At the r2SCAN level, the (0001) C40 TaSi2 surface shows a specific surface energy of 2.51 J/m².

At the r2SCAN level, orthorhombic Ru3PtAl4 (Pmmm, #47) shows a K0 of 220 GPa.

According to r2SCAN+rVV10, orthorhombic AgHg2BS4 (Pmn21, #31) has a formation energy of -0.28 eV/atom.

At the r2SCAN level, orthorhombic Ti2IrO6 (Pmma, #51) shows a shear modulus μ of 107 GPa and a tensile modulus of 281 GPa.

At the r2SCAN level, orthorhombic Al4O2(BO4)(BO3) (Cmc21, #36) shows a shear modulus μ of 98 GPa and a tensile modulus of 246 GPa.

According to r2SCAN+rVV10, rhombohedral KCuIn2S4 (R3m, #160) has an atomic volume of 21.3 A^3/atom.

According to r2SCAN, trigonal Ru3Zn2Si (P-3m1, #164) has a ρ of 9.84 g/cc, an E_compound − E_competing phases of 96 meV per atom, an atomisation energy per atom of 4.63 eV/atom and a DOS at the Fermi level of 0.77 per eV per atom.

According to r2SCAN+U, tetragonal Ti2NbO6 (P42/mnm, #136) has an atomic volume of 11.0 A^3/atom.

At the r2SCAN+D4 level, rhombohedral Pt2Te3 (R-3m, #166) shows a formation energy of -0.42 eV/atom.

At the r2SCAN level, Nb4O5N3 (Pmm2) shows a calculated band-gap energy of 0.00 eV.

At the r2SCAN level, the (21-31) surface of ZrCu2Zn3 (P6/mmm) shows a specific surface energy of 1.70 J/m².

At the G0W0 from r2SCAN, before the exciton level, rhombohedral NaTaO3 (R-3, #148) shows a calculated fundamental gap from G0W0 without electron–hole interaction of 7.15 eV.

According to r2SCAN+rVV10, a neutral oxygen vacancy in orthorhombic Cs3SbO4 (Pnma, #62) (oxygen-rich environment) has an E_form of 2.42 eV.

According to HSE06, hexagonal La2O2S (P-3m1) has a calculated band-gap energy of 4.10 eV.

According to r2SCANh, rhombohedral Sc3CrO6 (R-3, #148) has a calculated smallest direct gap of 4.45 eV, a ρ of 4.16 g/cc and an E_compound − E_competing phases of -8 meV per atom.

According to r2SCAN, tetragonal CoMnS2 (I-42d, #122) has a magnetic moment of 0.50 Bohr magnetons per atom.

According to r2SCAN, the (001) surface of SmRu2Si2 (P21/m) has a specific surface energy of 1.63 J/m².

At the r2SCAN level, Mg16Ge10Si6AsN31 (P1) shows a r2SCAN high-frequency relative permittivity of 4.63.

According to RPA on RPBE's orbitals, for r2SCAN's lowest face, Os2TaAl (Fm-3m) has a surface energy γ (RPA) of 3.44 J/m².

According to the study of a defect (r2SCAN+rVV10, against HSE06's band edges, with one trapped carrier's self-interaction removed), nitrogen at the oxygen position in orthorhombic NaTl2NbO4 (Pmn21, #31) has a defect formation energy at mid-gap under the most favorable growth conditions of 3.38 eV.

At the r2SCAN level, hexagonal Sc2Zr7N10 (P63/mmc, #194) shows a ρ of 6.25 g/cc, an E_compound − E_competing phases of 105 meV per atom, an atomisation energy per atom of 6.90 eV/atom and a DOS at the Fermi level of 0.35 per eV per atom.

At the G0W0 with the Bethe-Salpeter equation (from r2SCAN) level, orthorhombic SrHfO3 (Pnma, #62) shows a calculated G0W0+BSE optical gap of 6.01 eV, an energy of the lowest-lying direct excitonic state at the G₀W₀+BSE level of 6.04 eV and a calculated electron–hole binding energy counted in the optical gap E_opt of 0.54 eV. As measured, SrHfO3 (Pnma) has a band gap of 6.1 eV (film, spectroscopic ellipsometry).

According to r2SCAN, tetragonal BaMn3Co8Ge3As2 (P-4m2, #115) has a K0 of 97 GPa.

According to r2SCAN, monoclinic Nd2MgNiO6 (P21/c, #14) has a K0 of 160 GPa.